Simulation summary

Q: What does DFT (PBE) give for Al5InP6 (P31m)?
A: The formation energy from the elements is -0.56 eV atom⁻¹.

Q: What does PET-OMat-S (machine-learned potential) give for a neutral calcium antisite on the zinc site in CaZn2P2 (P-3m1) (vs. pure elements, 30 atoms/cell)?
A: The E_form is -0.33 eV.

Q: What does DFT (PBEsol) give for Ir2PtPdSi4 (Pm)?
A: The theoretical bandgap is 0.00 eV.

Task: estimate the DFT (PBE) result for HfSiO4 (Cmmm).
Answer: mean atomic volume 10.4 A^3/atom
In experiments on HfSiO4 (I41/amd), the volume is 10.73 Å³/atom (diffraction).

Task: estimate the HSE06 hybrid DFT result for N substituting for C (site 3 of 3) in 6H-SiC (P63mc) (1 in 24) (remark: doubtful).
Answer: net magnetic moment of the simulation cell (spin only) 0.500 Bohr magnetons and largest single-site spin moment (m_max) 0.007 Bohr magnetons

Task: estimate the rSCAN result for the (110) surface of Hf (Fm-3m) (14.0 Å film).
Answer: E_vac − E_F 3.39 eV
Measurements on Hf (P63/mmc) find a work function of 3.65 eV (value at 0 K, vacuum thermionic emission).

Q: What does DFT (PBEsol) give for GaAlInP3 (P3m1)?
A: The mean atomic volume is 21.9 A^3/atom.

Q: What does r2SCAN meta-GGA give for a (100) slab of WMo5 (C2/m) (7.7-Å-thick slab)?
A: The density of states N(E) averaged over approximately E_F ± 0.2 eV is 0.901 states/eV per atom.

Task: estimate the DFT-LDA result for the (010) surface of Y2O3 (Pbcn) (11.6 Å film).
Answer: ionization energy 5.51 eV

Task: estimate the DFT (PBEsol) result for a neutral sulfur monovacancy (next to 1 Hf and 2 Ti) in a sheet of Hf2ZrTiS8 (36 atoms per supercell) (remark: doubtful: the moment doesn't fit the electron count, so bands are partly filled on this k-mesh).
Answer: net magnetic moment of the simulation cell (spin only) 1.117 Bohr magnetons and largest single-site spin moment (m_max) 0.376 Bohr magnetons

Q: What does DFT (PBE) give for a (100) slab of ordered Hf0.5Ti0.5O2 (P-421m) (7.1-Å-thick slab)?
A: The E_vac − E_CBM is 5.06 eV.

Task: estimate the DFT (PBEsol) result for the (100) surface of Re3Ir (I4/mmm) (7.7 Å film).
Answer: density of states N(E) averaged over approximately E_F ± 0.2 eV 1.019 states/eV per atom

Q: What does DFT (PBE) give for a (100) slab of ordered W0.5Mo0.5Si2 (C2/m) (12.2-Å-thick slab)?
A: The E_vac − E_F is 4.53 eV.

Q: What does r2SCAN meta-GGA give for a (010) slab of In2AlGaP4 (Cm) (10.1-Å-thick slab)?
A: The theoretical bandgap is 1.40 eV.
Measurements on bulk Al0.25Ga0.25In0.5P (alloy, F-43m) find a band gap of 2.25 eV (disordered alloy, at direct-indirect crossover composition).

Task: estimate the DFT (PBE) result for Se substituting for As in InGaAsSb (R3m) (14.3% Se).
Answer: density of states N(E) averaged over approximately E_F ± 0.4 eV 0.144 states/eV per atom

Q: What does DFT (PBEsol) give for a (100) slab of Si2CGe (P-4m2) (12.2-Å-thick slab)?
A: The E_vac − E_F is 4.38 eV.

Q: What does MACE-MPA-0 (machine-learned potential) give for RuRhCoAl3 (Amm2)?
A: The formation energy from the elements is -0.80 eV atom⁻¹.

Q: What does DFT (PBEsol) give for FeSi-type RuSi?
A: The mean atomic volume is 12.9 A^3/atom.

Task: estimate the PBE0@PBE result for a (100) slab of GeSi5 (Imm2) (H-terminated 3.9 Å slab).
Answer: theoretical minimum direct band gap 3.574 eV

Q: What does PET-MAD-S 1.6 (machine-learned potential) give for TiTaNb2C4 (P4mm)?
A: The mean atomic volume is 11.0 A^3/atom.

Q: What does DFT (PBE) give for a (11-20) slab of Cu2InGaO4 (P-3m1) (4.8-Å-thick slab)?
A: The ionization energy is 4.70 eV.

Task: estimate the DFT-LDA result for a sheet of WMo2S4Se2 (Cm) (1 layer).
Answer: E_vac − E_CBM 4.16 eV

Task: estimate the DFT (PBEsol) result for a neutral germanium monovacancy in SrCu2Ge2 (I4/mmm) (25 atoms per supercell).
Answer: density of states N(E) averaged over approximately E_F ± 0.4 eV 0.367 states/eV per atom

Task: estimate the DFT (PBE) result for a (11-20) slab of AuCuSnBi (P3m1) (6.7-Å-thick slab).
Answer: theoretical bandgap 0.00 eV